As measured, BaGe2S5 (Fd-3m) has a volume of 25.84 Å³/atom (diffraction). Within r2SCAN+rVV10, BaGe2S5 (P31m) is found to have an average volume per atom of 24 Å³/atom.
Within PBEsol+U+V (U and V by linear response), LiAlVF₆ (No. 163) (element: V) is found to have a maximum atomic moment m_max within PBEsol+U+V of 2.31 Bohr magnetons.
Within r2SCAN+rVV10, Li(NH₃)Br (No. 31) is found to have a magnetic moment per atom of 0.0 μB/atom.
When Ti3O5 (Cmcm) is measured, the volume is 10.77 Å³/atom (diffraction). Within r2SCAN meta-GGA, Ti3O5 (C2/m) is found to have an average volume per atom of 11 Å³/atom.
TcO(SeO₃)·H₂O (No. 4) was studied in r2SCAN meta-GGA, where its magnetic moment per atom equals 0.0 μB/atom.
scheelite ThGeO₄ was studied in DFT (PBE), where its ΔH_f equals -2.7 eV atom⁻¹.
GdNi₂As₂ (No. 129) was studied in r2SCAN meta-GGA, where its average volume per atom equals 16 Å³/atom.
In experiments on PbF2 (Fm-3m), the band gap is 5.84 eV (298 K, reflectance). PbF₂ (No. 164) was studied in DFT (PBE), where its theoretical E_g^dir equals 4.34 eV.
Within r2SCAN meta-GGA, K2CoH7 (P63mc) is found to have a QTAIM atomic charge q(H) of -0.29 e.
Ca4SiSBr2 (Imma) was studied in r2SCAN+rVV10, where its average volume per atom equals 27 Å³/atom.
AgRhF6 (P-1) (transition: Curie) was studied in PBE force theorem, where its Curie–Weiss temperature from the magnetic force theorem equals 91 K, its force-theorem magnon bandwidth equals 162 meV and its spin-wave stiffness D from the magnetic force theorem equals 64 meV Å².
Within r2SCAN meta-GGA, Li2NiAl2O5 (Cm) is found to have a density of 4.24 g/cm3, a ΔE vs. competing phases of 59 meV/atom and an E_coh of 5.47 eV atom⁻¹.
AgCdP₇ (No. 150) was studied in r2SCAN meta-GGA, where its ΔH_f equals -0.1 eV atom⁻¹.
Mn₃O₄ (No. 63) (double counting: following, kelvin: 600) was studied in PBEsol+DMFT at 600 K, paramagnetic, where its band gap of the paramagnetic state from DMFT equals 0.9 eV, its largest long-lived local moment along one axis in paramagnetic DMFT equals 4.8 Bohr magnetons and its largest unscreened (instantaneous) local moment along one axis within DMFT equals 4.84 Bohr magnetons.
Nb₂Te₂I₃Cl₃ (No. 2) was studied in HSE06 hybrid DFT, where its theoretical E_g^dir equals 1.72 eV.
Within r2SCAN meta-GGA, LiMn₅N₄ (No. 111) is found to have a largest site-resolved magnetic moment of 3.79 Bohr magnetons, a magnetization of 0.40 T and an unsigned degree of spin polarisation at E_F of 61 %.